{"formula": "BaCrSb2", "sg": "I4/mmm, #139", "xc": "DFT-PBE", "atomic volume [Å³ per atom]": 30.3}
{"formula": "Na2PbCuBr6", "sg": "Fm-3m", "xc": "DFT-PBEsol", "remark": "doubtful", "density of electronic states g(E) within roughly 0.2 eV on either side of the Fermi level [states/eV per atom]": 0.184}
{"formula": "NbWS4", "sg": "P-6m2, #187", "case": "+1.5% biaxial strain in (0001), no Poisson relaxation", "xc": "GFN1-xTB (tight binding)", "density of electronic states g(E) within roughly 0.2 eV on either side of the Fermi level [states/eV per atom]": 0.772, "strain energy [meV atom⁻¹]": 4.752, "direction-averaged in-plane stress σ_ip (positive for tension) [GPa]": 2.750}
{"formula": "WTaSe3Te", "sg": "P3m1", "case": "+2.4% biaxial strain in the (0001) plane, other dimensions held", "xc": "DFT-PBE", "density of electronic states g(E) within roughly 0.2 eV on either side of the Fermi level [states/eV per atom]": 0.475}
{"formula": "MnCuCd2", "sg": "P4/mmm", "case": "+2.4% biaxial strain in the (001) plane", "xc": "DFT (r2SCAN)", "remark": "doubtful", "avg. Fermi velocity v_F [10⁵ m/s]": 6.956}
{"formula": "InGaSe2", "sg": "P3m1", "case": "+1.5% biaxial strain in the (0001) plane, other dimensions held", "xc": "GLLB-SC", "conduction-band effective mass [m_e]": 0.12}
{"formula": "Rb4WS4", "sg": "P-43m, #215", "xc": "MS2", "density of electronic states g(E) within roughly 0.2 eV on either side of the Fermi level [states/eV per atom]": 1.026}
{"formula": "double perovskite Cs2AgInBr6", "sg": "Fm-3m", "xc": "PET-MAD-S 1.6 (machine-learned potential)", "atomic volume [Å³ per atom]": 33.7}
{"formula": "TaMoSeTe3", "case": "nanosheet, +2% in-plane uniaxial strain perpendicular to the shortest lattice vector, other dimensions fixed", "xc": "DFT (r2SCAN)", "mean nearest-neighbor separation [Å]": 2.667, "thickness d from the bottommost to the topmost atom [Å]": 3.668, "d_min(Ta–first shell) [Å]": 2.549, "maximum distance from Ta to its first-shell neighbors [Å]": 2.798}
{"formula": "ordered Si0.5Ge0.5", "sg": "P63mc, #186", "xc": "DFT-PBEsol", "lattice parameter a [Å]": 3.920, "cell parameter along the c axis [Å]": 12.87, "D_calc [g/cm³]": 3.905, "mean nearest-neighbor separation [Å]": 2.397, "d_min(Si–first shell) [Å]": 2.383, "maximum distance from Si to its first-shell neighbors [Å]": 2.422}
{"formula": "HfPtS4", "sg": "P2/m, #10", "case": "biaxially strained by +1.6% in the (001) plane", "xc": "optB88-vdW", "calculated electronic band gap [eV]": 0.59}
{"formula": "W3MoSe7Te", "sg": "Cm, #8", "case": "shear strain of +1.12% between the [001] and [010] directions", "xc": "DFT-PBE", "directionally averaged hole effective mass (harmonic mean) [m_e]": 0.956}
{"formula": "HfNi5", "sg": "F-43m", "case": "+3% uniaxial strain along [110]", "xc": "DFT-PBE", "D_calc [g/cm³]": 10.40, "mean nearest-neighbor separation [Å]": 2.473, "d_min(Ni–first shell) [Å]": 2.338, "maximum distance from Ni to its first-shell neighbors [Å]": 2.938, "average strain perpendicular to the loading direction [%]": -0.837}
{"formula": "ordered Hf0.5Zr0.5Mo2", "sg": "F-43m, #216", "case": "at p = 15 GPa", "xc": "DFT-PBEsol", "lowest optical-branch frequency at the BZ center (negative for an imaginary mode) [1/cm]": 153.6}
{"formula": "L12 Ni3Fe", "xc": "LAK", "density of electronic states g(E) within roughly 0.2 eV on either side of the Fermi level [states/eV per atom]": 0.496, "spin polarization near the Fermi level [%]": -55.53, "max. atomic spin moment m_s [Bohr magnetons]": 3.306, "experiment": "ordered moment 2.75 μB (for Fe, neutron diffraction)"}
{"formula": "In3GaTe2Se2", "sg": "F222, #22", "case": "-1% strain applied along the [001] axis", "xc": "WC", "atomic volume [Å³ per atom]": 28.3}
{"formula": "CsBiF4", "sg": "R-3m, #166", "xc": "DFT (LDA)", "atomic volume [Å³ per atom]": 18.5}
{"formula": "Mg3S2Se", "sg": "Cm, #8", "xc": "DFT (r2SCAN)", "D_calc [g/cm³]": 2.520, "mean nearest-neighbor separation [Å]": 2.466, "lattice parameter a [Å]": 14.92, "b-axis length [Å]": 4.085, "cell parameter along the c axis [Å]": 9.651, "lattice parameter β (conventional cell) [deg]": 104.6}
{"formula": "ordered Ta0.25Nb0.75Sb", "sg": "C2, #5", "xc": "MACE-MPA-0 (machine-learned potential)", "atomic volume [Å³ per atom]": 21.5}
{"formula": "GaInBN3", "sg": "P3m1, #156", "xc": "DFT-PBE", "atomic volume [Å³ per atom]": 11.2}
{"formula": "In2GaP3", "sg": "I-4m2, #119", "xc": "DFT (LDA)", "Debye temperature from elastic constants [K]": 334.7}
{"formula": "romarchite (tin(II) oxide)", "case": "biaxially strained by +1% in the (001) plane", "xc": "r2SCAN+D3(BJ)", "lattice parameter a [Å]": 3.839, "cell parameter along the c axis [Å]": 4.735, "D_calc [g/cm³]": 6.411, "mean nearest-neighbor separation [Å]": 2.231, "d_min(O–first shell) [Å]": 2.231, "maximum distance from O to its first-shell neighbors [Å]": 2.231, "experiment": "unstrained SnO (litharge type (B10), P4/nmm): a = 3.796 Å; unstrained SnO (tetragonal, P4/nmm): density 6.45 g/cm³ (298 K)"}
{"formula": "L12 Ni3Pt", "sg": "Pm-3m", "case": "+2.25% biaxial strain in the (001) plane", "xc": "PET-OMat-S (machine-learned potential)", "strain energy [meV atom⁻¹]": 8.852, "direction-averaged in-plane stress σ_ip (positive for tension) [GPa]": 4.949}
{"formula": "Ni2CuIn3", "sg": "Cmmm, #65", "xc": "DFT-PBEsol", "density of electronic states g(E) within roughly 0.2 eV on either side of the Fermi level [states/eV per atom]": 0.429}